DFT results

| crystal | space group | system | theory | remark | result | experiment |
|---|---|---|---|---|---|---|
| AlZn<sub>2</sub>SrSi | I4mm, #107 | neutral Al monovacancy, relative to the pure elements, supercell of 25 atoms | PBEsol | doubtful | ΔE<sub>f</sub> 1.33 eV | - |
| CrPd6Zn | Pmmm | Au substituting for Pd (next to 2 Cr, 8 Pd and 2 Zn), 1 in 24 | r2SCAN | - | DOS within ~0.4 eV of E<sub>F</sub> 0.889 states/eV per atom; total spin magnetic moment of the cell 0.002 μ_B; maximum spin magnetic moment on a single atom 3.478 μ_B | - |
| Ga<sub>3</sub>PtBa (100) | I4mm, #107 | 11.2 Å slab | optB88-vdW | - | DOS within ~0.2 eV of E<sub>F</sub> 0.615 states/eV per atom | - |
| AlGa<sub>4</sub>In<sub>3</sub>N<sub>8</sub> | R3m, #160 | - | PBEsol | - | calculated maximum gap around the Fermi energy 0.254 eV; calculated HOMO-LUMO energy gap ΔE<sub>HL</sub> 0.254 eV | - |
| orthorhombic copper metagermanate | - | - | r2SCAN | not the ground state | calculated maximum gap around the Fermi energy 0.999 eV; calculated HOMO-LUMO energy gap ΔE<sub>HL</sub> 0.999 eV | band gap = 3.5 eV (orthorhombic chain germanate, optical absorption) |
| Ga<sub>2</sub>NbMg | P4/mmm, #123 | Al-for-Mg substitution, sublattice concentration 1/8 | r2SCAN | - | DOS within ~0.4 eV of E<sub>F</sub> 0.486 states/eV per atom | - |
| diamond cubic elemental silicon | - | Cd at a substitutional site, sublattice concentration 1/54 | r2SCAN | doubtful | substitutional energy 2.32 eV | - |
| In<sub>4</sub>Ag (110) | I4/mmm, #139 | 4.6 Å slab | HSE06 | - | workfunction 3.97 eV | - |
| Al<sub>2</sub>CoFe | P4/mmm, #123 | Zn-for-Al substitution, sublattice concentration 1/16 | PBEsol | - | a-axis length 2.830 Å; cell parameter along the c axis 5.684 Å; average bond length at the dopant site (8 nearest neighbors) 2.446 Å; ΔV<sub>atom</sub>/V<sub>atom</sub> 0.128 % | - |
| Zn<sub>2</sub>HgCdS<sub>4</sub> | P-42m, #111 | Au-for-Zn substitution, sublattice concentration 1/8 | PBEsol | - | substitutional energy 2.50 eV | - |
| ScSbTe | I4/mmm, #139 | Br-for-Te substitution, sublattice concentration 1/10 | r²SCAN+D3(BJ) | doubtful | substitutional energy -0.86 eV | - |
| Mg4ZnIn5 | P-1 | - | r²SCAN+D3(BJ)-ATM | - | volume 21.9 Å3/atom | - |
| PdCsO<sub>6</sub>I (11-20) | P312, #149 | 7.7 Å slab | HSE06 | - | average nearest-neighbor distance ⟨d<sub>NN</sub>⟩ 1.972 Å; film thickness measured between the outermost atomic centers 8.098 Å; minimum interatomic distance 1.757 Å | - |
| lithium metagallate (110) | I-42d, #122 | 6.3 Å slab | HSE06 | - | surface energy 1.32 J/m^2 | - |
| CuMnO<sub>2</sub> | I4<sub>1</sub>22, #98 | - | SevenNet-l3i5 (machine-learned potential) | - | Hill shear modulus 20.02 GPa; E<sub>Hill</sub> 57.08 GPa; largest normal-mode wavenumber at the simulation cell's Brillouin-zone center 461.7 1/cm; Poisson's ratio (Voigt–Reuss–Hill average) 0.426 | - |
| TiV3O6 | R3m | Co substituting for V (site 1 of 3), 1 in 9 | r²SCAN+rVV10 | - | spin polarisation of the electronic states near the Fermi level -1.71 %; total spin magnetic moment of the cell 7.02 μ_B; maximum spin magnetic moment on a single atom 2.102 μ_B | - |
| PdHfSi | P2<sub>1</sub>/m, #11 | Ga-for-Si substitution (next to 4 Hf and 5 Pd), sublattice concentration 1/12 | r2SCAN | - | a-axis length 6.587 Å; unit-cell edge length b 3.898 Å; cell parameter along the c axis 11.29 Å; average bond length at the dopant site (9 nearest neighbors) 2.656 Å; ΔV<sub>atom</sub>/V<sub>atom</sub> 0.392 % | - |
| CuIr<sub>4</sub>Y<sub>2</sub>P<sub>3</sub> | P-4m2, #115 | neutral P monovacancy (4-fold site), 40-atom supercell | HSE06 | - | DOS within ~0.4 eV of E<sub>F</sub> 0.245 states/eV per atom | - |
| scandium thiophosphate | - | neutral S monovacancy (site 2 of 4) in a sheet, 36-atom supercell | HSE06 | doubtful | valence band maximum below the vacuum level 6.57 eV | - |
| lanthanum lutetium oxide (11-20) | P3m1, #156 | 7.5 Å slab | PBEsol | - | E<sub>vac</sub> − E<sub>CBM</sub> 1.37 eV | - |
| pyrochlore yttrium iridate | - | N-for-O substitution (next to 2 Ir), sublattice concentration 1/28 | HSE06 | doubtful: the run may have ended in a false, metastable or unconverged electronic or spin state | substitutional energy 1.79 eV | - |
| CrCsSe<sub>2</sub> | R-3m, #166 | P-for-Se substitution, sublattice concentration 1/14 | r2SCAN | - | total spin magnetic moment of the cell 20 μ_B; maximum spin magnetic moment on a single atom 3.157 μ_B | - |
| B<sub>4</sub>PAsSb<sub>2</sub> (11-20) | R3m, #160 | 8.7 Å slab | HISS | - | valence band maximum below the vacuum level 5.55 eV | - |
| uranyl metaborate | C2/c, #15 | atomically thin sheet, 2-layer | rVV10 | - | E<sub>vac</sub> − E<sub>CBM</sub> 5.81 eV | - |